Computed values

Ti2TaAl9 (space group Fmmm) by DFT-PBEsol → Debye characteristic temperature from elastic data 611.8 K
Ti6TaSiC4 (space group P-6m2) by DFT (r2SCAN) → average DOS within approximately ±0.4 eV of the Fermi level 0.442 states/eV per atom
KSr2O6I (space group R-3) by MN15 → calculated electronic band gap 6.51 eV
SrTa2O6 (space group C2/m) by r2SCAN+D3(BJ) → average volume per atom 14.5 Å³/atom; vs expt.: SrTa2O6 (Pnma): volume 13.12 Å³/atom (diffraction)